crystal & symmetry & case & method & volume [Å³/atom] & experiment \\
\hline
Pb4ZnSnTe6 & P-3m1 & - & MACE-MPA-0 (machine-learned potential) & 32.9 & - \\
titania-II & - & +0.8% uniaxial strain along [001] & MACE-MPA-0 (machine-learned potential) & 10.6 & unstrained TiO2 (P42/mnm): volume = 10.39 Å³/atom (300 K, diffraction) \\
rock-salt mercuric telluride & - & started as rocksalt & MACE-MPA-0 (machine-learned potential) & 29.5 & HgTe (F-43m): volume = 33.70 Å³/atom (diffraction) \\
LaInSeTe & R3m & - & MACE-MPA-0 (machine-learned potential) & 35.3 & - \\
ordered Hf0.25Zr0.75Se2 & P1 & - & SevenNet-l3i5 (machine-learned potential) & 23.4 & - \\
ordered K0.5Na0.5TaO3 & P4/mmm & - & SevenNet-l3i5+D3(BJ) (machine-learned potential) & 12.7 & - \\
Ti4Hf4CN7 & Amm2 & at 20 GPa & PET-MAD-S 1.6 (machine-learned potential) & 10.0 & - \\
ordered Sn0.5Ge0.5O2 & Pnc2 & - & r2SCAN & 10.5 & - \\
SC16 gallium(III) arsenide & - & at 1 GPa & GFN1-xTB (tight binding) & 21.7 & GaAs (F-43m) at ambient pressure: volume = 22.59 Å³/atom (diffraction) \\
ScGa3N4 & Pm-3m & - & SevenNet-l3i5 (machine-learned potential) & 10.4 & - \\
Al3As2Sb & P3m1 & +0.5% biaxial strain in the (10-10) plane & PBEsol & 25.0 & - \\
InGa2BN4 & Cm & at 5 GPa & PBEsol & 10.5 & - \\